Computed values

When RhAl4 (space group R-3m) is calculated with DFT (PBE), the mean atomic volume is 15.7 Å³ per atom.
When MnCdZn₂O₄ (space group P3m1) is calculated with DFT (PBE), the mean atomic volume is 13.8 Å³ per atom.
We ran r²SCAN+rVV10 on 3R-niobium(IV) sulfide (space group R3m) and found that its mean atomic volume is 19.8 Å³ per atom.
We ran PET-OMat-S (machine-learned potential) on Sr₃TiMoO₇ (space group I4mm) (-0.8% uniaxial strain along [100]) and found that its mean atomic volume is 13.7 Å³ per atom.
We ran DFT-LDA on In₂GaP₂Sb (space group Imm2) and found that its mean atomic volume is 25.7 Å³ per atom.
When FeGa₂Se₄ (space group P-42m) is calculated with PET-OMat-S (machine-learned potential) (remark: not the ground state), the mean atomic volume is 24.7 Å³ per atom.
When SnGe₂SiO₈ (space group C2/m) (+0.5% biaxial strain in the (001) plane) is calculated with rigid-ion Morse (force field), the mean atomic volume is 9.8 Å³ per atom.
When Pb2NiWO6 (space group Fm-3m) (+2% uniaxial strain along [001]) is calculated with DFT (PBEsol), the mean atomic volume is 12.4 Å³ per atom.
When CuPt-ordered GaAs₀.₅Sb₀.₅ (at 4.5 GPa) is calculated with DFT (PBE), the mean atomic volume is 25.1 Å³ per atom.
We ran DFT (PBE) on Ta₃SbS₁₀ (space group P4mm) and found that its mean atomic volume is 38.8 Å³ per atom.
When Ba₂TiRuO₆ (space group P4/mmm) (-1% biaxial strain in the (001) plane) is calculated with DFT (PBE), the mean atomic volume is 12.9 Å³ per atom.
We ran PET-MAD-S 1.6 (machine-learned potential) on ordered Sn₀.₂₅Si₀.₂₅Ge₀.₅ (space group P3m1) (+1% biaxial strain in the (0001) plane) and found that its mean atomic volume is 25.5 Å³ per atom.
When CdHgSeTe (space group Pmm2) is calculated with DFT (PBEsol), the mean atomic volume is 31.3 Å³ per atom.
When InBN2 (space group P-6m2) is calculated with rev-vdW-DF2, the mean atomic volume is 15.2 Å³ per atom.
We ran SCAN on B2 RhFe (space group Pm-3m) and found that its mean atomic volume is 13.4 Å³ per atom. Experiment gives it a volume of 13.41 Å³/atom (diffraction).
When GaInAsSb (space group R3m) (at 1 GPa) is calculated with PET-OMat-S (machine-learned potential), the mean atomic volume is 29.2 Å³ per atom.
When Pu2C3-type diyttrium tricarbide (+0.75% biaxial strain in the (001) plane) is calculated with r2SCAN meta-GGA, the mean atomic volume is 14.2 Å³ per atom.
When rock-salt niobium(III) nitride is calculated with DFT (PBEsol), the mean atomic volume is 10.5 Å³ per atom. Experiment gives it a volume of 10.57 Å³/atom (diffraction).
When hcp Au (space group P63/mmc) is calculated with PET-MAD-S 1.6 (machine-learned potential), the mean atomic volume is 17.9 Å³ per atom. As measured, it has a volume of 17.77 Å³/atom (diffraction).
We ran DFT-LDA on Fe₃NiAs₄ (space group Pm) and found that its mean atomic volume is 12.7 Å³ per atom.
We ran DFT-LDA on Ag2InAlO4 (space group P1) and found that its mean atomic volume is 12.4 Å³ per atom.
When HfMoO₅ (space group I4mm) (at 5 GPa) is calculated with PET-OMat-S (machine-learned potential), the mean atomic volume is 18.6 Å³ per atom.
When Ta3N5 (space group Cmcm) (-3.6% biaxial strain in the (001) plane) is calculated with DFT (PBE), the mean atomic volume is 12.5 Å³ per atom. In the lab, unstrained Ta3N5 (Cmcm) shows a volume of 12.73 Å³/atom (diffraction).
We ran DFT (PBE) on TiNbCAs (space group R3m) and found that its mean atomic volume is 14.1 Å³ per atom.